{"formula": "cubic Mg2AgZn", "sg": "Fm-3m, No. 225", "xc": "r2SCAN", "computed energy gap [eV]": 0.0}
{"formula": "monoclinic Ba2Sr2MoRuO8", "sg": "C2, No. 5", "case": "Y(Sr) center (site 1 of 2), 1 in 6", "xc": "PBE", "remark": "doubtful", "maximum site-projected spin moment [Bohr magnetons]": 0.316}
{"formula": "tetragonal V2MnFe", "sg": "P4/mmm, No. 123", "xc": "PBEsol", "average volume per atom [Å³/atom]": 11}
{"formula": "MoSi2-type Hf2Cu", "sg": "I4/mmm, No. 139", "case": "(100) slab, 4.7 Å film", "xc": "PBE", "remark": "doubtful: it includes the strain energy of another functional's geometry", "surface energy σ [J m⁻²]": 2.0}
{"formula": "fcc strontium", "case": "(001) slab, 15.0 Å film", "xc": "HSE06", "computed energy gap [eV]": 0.0, "measured": "bulk Sr (fcc, Fm-3m): band gap = 0 eV (a metal, no gap)"}
{"formula": "rhombohedral InGa4N5", "sg": "R3m, No. 160", "case": "neutral In(Ga) center (site 3 of 4), 30-atom cell, from the pure elements", "xc": "PBE", "formation enthalpy [eV]": 1.3}
{"formula": "monoclinic TaAs2 (tantalum diarsenide)", "sg": "C2/m, No. 12", "case": "(001) slab, 20.2 Å film", "xc": "PBEsol", "E_vac − EF [eV]": 5.0}
{"formula": "CdSnSb2", "sg": "R3m", "case": "(11-20) surface, 4.7 Å film", "xc": "PET-OMat-S (machine-learned potential)", "surface energy σ [J m⁻²]": 0.3}
{"formula": "GaVSe4", "sg": "I-4", "xc": "PET-MAD-S 1.6 (machine-learned potential)", "E_f [eV/atom]": -0.6}
{"formula": "Li2TiSiO5", "sg": "P4/nmm", "xc": "r2SCAN", "remark": "doubtful: it includes the strain energy of another functional's geometry", "E_f [eV/atom]": -3.0}
{"formula": "ScTaO4", "sg": "C2/c", "case": "neutral Ta vacancy, 24-atom cell", "xc": "PBE", "net spin magnetisation per cell [Bohr magnetons]": 5, "maximum site-projected spin moment [Bohr magnetons]": 0.953}
{"formula": "monoclinic Ca6Cu3Al19Sn2", "sg": "P2, No. 3", "case": "far pair", "xc": "r2SCAN", "remark": "doubtful: it includes the strain energy of another functional's geometry", "pair interaction energy E_int (negative values indicate attraction) [eV]": 0.449}
{"formula": "cotunnite-type calcium difluoride", "case": "(010) slab, 7.1 Å film", "xc": "LDA", "computed energy gap [eV]": 7.0, "measured": "bulk CaF2 (Fm-3m): band gap = 12.0 eV (298 K)"}
{"formula": "orthorhombic Sc2AlAs3", "sg": "Immm, No. 71", "case": "(001) slab, 11.5 Å film", "xc": "PBE", "E_vac − EF [eV]": 4.2}
{"formula": "rhombohedral Zn2PBr", "sg": "R3m, No. 160", "xc": "PBE+D3(BJ)", "lowest zone-centre optic mode frequency (negative when imaginary) [cm^-1]": 47.56}
{"formula": "trigonal TaNbCN", "sg": "P3m1, No. 156", "case": "(11-20) slab, 9.0 Å film", "xc": "LDA", "electronic density of states near the Fermi level (within about 0.2 eV) [states/eV per atom]": 0.593}
{"formula": "cubic Cu (copper)", "sg": "Fm-3m, No. 225", "xc": "r2SCAN", "average volume per atom [Å³/atom]": 12, "measured": "volume = 11.81 Å³/atom (diffraction)"}
{"formula": "Ag", "case": "(0001) film, about 7 Å thick, with Au for the outermost Ag", "xc": "RPBE", "E_vac − EF [eV]": 4.8}
{"formula": "half-Heusler LiZnAs", "sg": "F-43m", "xc": "PBEsol", "lattice constant a [Å]": 5.882, "ρ_calc [g/cm^3]": 4.806, "avg. NN distance rNN [Å]": 2.547, "average distance between As and its 8 nearest neighbours [Å]": 2.547, "measured": "a = 5.92 Å (antifluorite type), density = 4.58 g/cm³ (zincblende)"}
{"formula": "1T-hafnium(IV) selenide", "case": "sheet, 2 layers", "xc": "r²SCAN+rVV10", "ionization potential (IP) [eV]": 5.8}
{"formula": "orthorhombic TiWGe2Si2", "sg": "F222, No. 22", "case": "(110) slab, 4.1 Å film", "xc": "r²SCAN+D3(BJ)-ATM", "electronic density of states near the Fermi level (within about 0.2 eV) [states/eV per atom]": 0.461}
{"formula": "In (indium metal)", "case": "(110) film, about 15 Å thick, with Al for the outermost In", "xc": "PBEsol", "E_vac − EF [eV]": 4.3}
{"formula": "Sr4Au4AsPBi2", "sg": "Imm2", "case": "neutral Au vacancy (next to 2 As and 1 P), 24-atom cell, from the pure elements", "xc": "PBE", "remark": "doubtful", "formation enthalpy [eV]": 0.7}
{"formula": "orthorhombic Ta2O5 (tantalum(V) oxide)", "sg": "Cmmm, No. 65", "case": "(010) slab, 19.5 Å film", "xc": "PBEsol", "ionization potential (IP) [eV]": 5.6}